| formula | symmetry | system | functional | remark | result | measured |
|---|---|---|---|---|---|---|
| Zr4MgN5 | I4/m | - | r²SCAN+rVV10 | 99% if the elements aren't told apart | relative area of the most exposed facet family in the Wulff construction 67 % | - |
| HfZrO4 | P21/c | - | r2SCAN meta-GGA | - | bulk modulus K 220 GPa | - |
| TiS2 | P-3m1 | - | r2SCAN meta-GGA | - | volume per atom 20 Å³/atom | volume 19.14 Å³/atom (diffraction) |
| TiZr3Ge4O12 | Pm | - | r2SCAN meta-GGA | - | bulk modulus K 116 GPa | - |
| InHgBa3 | Pmc21 | - | r²SCAN+rVV10 | - | heat of formation -0.4 eV per atom | - |
| NbZrSb | I4/mmm | - | r2SCAN meta-GGA | - | bulk modulus K 133 GPa | - |
| ZnMg2 | Fm-3m | - | r2SCAN meta-GGA | - | rigidity modulus 17 GPa; elastic modulus (E) 44 GPa | - |
| NbSn16Ca7O32 | Cm | - | r2SCAN meta-GGA | - | crystal density 5.42 g/cm3; energy relative to competing phases 159 meV atom⁻¹; cohesive energy (E_coh) 4.95 eV per atom | - |
| (1 1 -1)-oriented CrBi17Y6O36 surface | P1 | - | r2SCAN meta-GGA | perhaps lowered by a distortion | surface energy per unit area 0.5 J m⁻² | - |
| RhSb7Te16F48 | P1 | - | r²SCAN+rVV10 | - | volume per atom 18 Å³/atom | - |
| (1 0 0)-oriented Al4YCa surface | F-43m | - | r2SCAN meta-GGA | - | surface energy per unit area 1.2 J m⁻² | - |
| Cd5Te4Se | I-4 | - | r²SCAN+rVV10 | - | rigidity modulus 14 GPa; elastic modulus (E) 37 GPa | - |
| (10-12)-oriented Hf2ThN3 surface | P-3m1 | - | r2SCAN meta-GGA | - | surface energy per unit area 1.6 J m⁻² | - |
| BaKPS4 | Pnma | - | r²SCAN+rVV10 | - | magnetic moment 0.0 μB per atom | - |
| Re2Y5O12 | C2/m | - | r2SCAN meta-GGA | - | crystal density 6.74 g/cm3; energy relative to competing phases -15 meV atom⁻¹; cohesive energy (E_coh) 6.86 eV per atom | - |
| In3Co2La7 | Cmmm | - | r2SCAN meta-GGA | - | bulk modulus K 44 GPa | - |
| (2 1 0)-oriented Tc2ZrHf surface | Fm-3m | - | r²SCAN+rVV10 | - | electron work function 4.0 eV | - |
| Cu2Ni6Y3 | Im-3m | - | r2SCAN meta-GGA | - | mean specific surface energy of the Wulff polyhedron 1.585 J m⁻²; flatness of the minimum-surface-energy crystal shape 1; elongation of the Wulff shape 1; equilibrium crystal shape (ECS) sphericity Ψ 0.94; energy of formation for a particle 5 nanometres in size -0.129 eV per atom | - |
| La3Te4 | I-43d | - | HSE06 hybrid DFT | - | computed E_gap 0.0 eV | - |
| (1 0 1)-oriented BeNi2 surface | I4/mmm | - | r2SCAN meta-GGA | - | surface energy per unit area 2.7 J m⁻² | - |
| (1 0 0)-oriented C15 Ni2Ca surface | Fd-3m | - | r2SCAN meta-GGA | - | electron work function 3.1 eV | - |
| MgSi | P21/m | dilute Y solute | r2SCAN meta-GGA | - | enthalpy of solution of Y -1.78 eV; solution enthalpy ΔH_sol of Y at the solid solubility limit 0.16 eV; volume change per Y solute atom 5.9 Å^3 | - |
| Ag3TeSe4 | Cmmm | - | r²SCAN+rVV10 | - | magnetic moment 0.0 μB per atom | - |
| TcNi2 | Immm | (013) surface, no spin | r2SCAN meta-GGA | - | electron work function 5.1 eV | - |